DFT results

Task: estimate the HSE06 result for V2W (I4/mmm).
Answer: volume per atom 13.9 Å³/atom

Task: estimate the PET-OMAD-S (machine-learned potential) result for CdHgSe2 (P3m1) (3 + 3 superlattice).
Answer: volume per atom 28.5 Å³/atom

Task: estimate the PET-OMAD-S (machine-learned potential) result for monoclinic ZrTaVSi₆ (P2, no. 3).
Answer: volume per atom 14.3 Å³/atom

Q: What does PET-OMat-S (machine-learned potential) give for trigonal Sn₃C₂Si₃ (P3m1, no. 156)?
A: The volume per atom is 18.5 Å³/atom.

Q: What does PBEsol give for hexagonal EuIr₃B₂ (P6/mmm, no. 191)?
A: The volume per atom is 13.3 Å³/atom.

Task: estimate the LDA result for rhombohedral Tl₃AsSe₃ (thallium arsenic selenide) (R3m, no. 160) (at 1 GPa).
Answer: volume per atom 25.8 Å³/atom
In the lab, Tl3AsSe3 (R3m) at ambient pressure shows a volume of 28.50 Å³/atom (diffraction).

Task: estimate the PBEsol result for Cd2Hg2ZnSe5 (R3m).
Answer: volume per atom 27.2 Å³/atom

Task: estimate the r2SCAN result for trigonal MgZnO₂ (P3m1, no. 156) (superlattice, 3/3 stacking).
Answer: volume per atom 11.8 Å³/atom

Q: What does PBEsol give for rhombohedral Y₆WO₁₂ (R-3, no. 148) (+1.5% biaxial strain parallel to (11-20))?
A: The volume per atom is 13.5 Å³/atom.
Measurements on unstrained Y6WO12 (R-3) find a volume of 13.48 Å³/atom (diffraction).

Task: estimate the PET-OMat-S (machine-learned potential) result for orthorhombic SrCaPt₂Ga₄ (Amm2, no. 38).
Answer: volume per atom 20.9 Å³/atom

Q: What does HSE06 give for Ca3La3AsP2S3 (Cm)?
A: The volume per atom is 26.2 Å³/atom.

Q: What does PET-MAD-S 1.6 (machine-learned potential) give for trigonal InAl₂PBi₂ (P3m1, no. 156)?
A: The volume per atom is 29.9 Å³/atom.

Task: estimate the r2SCAN+SOC result for Ti2NbMo3N6 (R3).
Answer: volume per atom 10.0 Å³/atom

Task: estimate the PBEsol result for CdSe (Fm-3m).
Answer: volume per atom 22.3 Å³/atom
Experimentally, CdSe (P63mc) has a volume of 28.05 Å³/atom (diffraction).

Q: What does r2SCAN give for Ag2ZnGeTe2Se2 (P1)?
A: The volume per atom is 27.6 Å³/atom.

Task: estimate the LDA result for cubic Cs₂LiBiCl₆ (Fm-3m, no. 225).
Answer: volume per atom 27.1 Å³/atom

Q: What does r2SCAN give for trigonal Ga₃PSb₂ (P3m1, no. 156) (at 1 GPa)?
A: The volume per atom is 25.5 Å³/atom.

Q: What does HISS+SOC give for orthorhombic Sr₄SeTe₃ (Cmmm, no. 65)?
A: The volume per atom is 35.7 Å³/atom.

Q: What does OFR2 give for cubic Na₃LaO₃ (Pm-3m, no. 221)?
A: The volume per atom is 16.2 Å³/atom.

Task: estimate the r2SCAN result for orthorhombic PbSi₃CGe₃ (Amm2, no. 38) (+2.25% biaxial strain parallel to (010)).
Answer: volume per atom 19.8 Å³/atom

Task: estimate the HSE06 result for cubic perovskite strontium ferrate(IV).
Answer: volume per atom 11.3 Å³/atom

Task: estimate the SG4 result for hexagonal PdSn (P6₃/mmc, no. 194).
Answer: volume per atom 19.7 Å³/atom
In experiments on PdSn (Pnma), the volume is 18.74 Å³/atom (diffraction).

Task: estimate the PET-MAD-S 1.6 (machine-learned potential) result for tetragonal BaAuIn₃ (I4mm, no. 107) (+1% biaxial strain parallel to (110)).
Answer: volume per atom 28.1 Å³/atom

Task: estimate the Stillinger-Weber (force field) result for orthorhombic CdHgZn₃Te₅ (Imm2, no. 44).
Answer: volume per atom 30.5 Å³/atom

Q: What does HISS give for rock-salt GaN (Fm-3m) (+3% biaxial strain in the (110) plane)?
A: The volume per atom is 9.6 Å³/atom.
Experimentally, unstrained GaN (P63mc) has a volume of 11.52 Å³/atom (diffraction).

Q: What does PBEsol give for MnFe2Ga3 (Cmmm)?
A: The volume per atom is 14.5 Å³/atom.

Task: estimate the PBEsol result for orthorhombic SrMgAuSi₂ (F222, no. 22).
Answer: volume per atom 20.0 Å³/atom

Task: estimate the PBEsol result for HgZn3TeSe3 (Pm).
Answer: volume per atom 25.1 Å³/atom

Q: What does r2SCAN give for monoclinic In₆PSb₄As (C2, no. 5)?
A: The volume per atom is 32.3 Å³/atom.

Task: estimate the PBEsol result for orthorhombic TaMoW₆ (Cmmm, no. 65).
Answer: volume per atom 15.8 Å³/atom

Q: What does r2SCAN+D3(BJ) give for SnPtS2TeSe (C2/m) (+1.2% uniaxial strain along [010])?
A: The volume per atom is 24.1 Å³/atom.

Q: What does PBEsol give for trigonal Mg₅ZnTe₆ (P-31m, no. 162) (uniaxial strain ∥ [0001]: +2%)?
A: The volume per atom is 25.5 Å³/atom.